Simulation summary

BaBrI, sheet / HSEsol (remark: doubtful) / VBM depth below vacuum: 7.93 eV
KLaTiO4 in P4/nmm, (100) surface, 5.7 Å film / r2SCAN / VBM depth below vacuum: 4.45 eV
monoclinic BiSbTe3 in P2_1/m, #11, two-dimensional structure, 2 layers / PBEsol+D3 / VBM depth below vacuum: 4.83 eV
tetragonal B2CoFeY in I-4m2, #119 / MACE-MPA-0 (machine-learned potential) / V/N: 12.1 A^3/atom
Mg3Mn2O5 in C2/m, neutral Mn-on-Mg antisite (site 2 of 2), 30-atom cell / PBEsol (remark: not the ground state; doubtful: the moment doesn't fit the electron count, so bands are partly filled on this k-mesh) / total magnetic moment per cell: 34.86 Bohr magnetons / maximum spin magnetic moment on a single atom: 4.415 Bohr magnetons
hexagonal BSi2Ti6 in P-62m, #189 / PBEsol / V/N: 14.3 A^3/atom; vs experiment: volume 14.86 Å³/atom (diffraction)
WZ InP(10-10) slab, 3.6 Å film / PET-OMAD-S (machine-learned potential) / specific surface energy: 0.53 J/m²; vs experiment: InP (F-43m): surface energy 0.86 J/m² (single crystal, (110) face, indentation bend fracture)
Al2CS in R3m, (11-20) surface, 6.9 Å film / HSE06@PBE / conduction band minimum below the vacuum level: 3.39 eV
ZnS, (110) film, about 10 Å thick, with Te for the outermost S / PBEsol / VBM depth below vacuum: 4.60 eV
wurtzite OZn(10-10) slab, 14.0 Å film / HSE06@PBE / calculated E_g (direct): 2.515 eV; vs experiment: bulk OZn (P63mc): band gap 3.2 eV (300 K)
GaSBr in Pmmn, neutral Ga vacancy, 24-atom cell, from the pure elements / PBE+D3(BJ) (remark: doubtful) / energy of formation: 3.66 eV
hexagonal C2NbSi(11-20) slab in P6_3mc, #186, 8.0 Å film / PBE / electronic density of states near the Fermi level (within about 0.2 eV): 0.398 states/eV per atom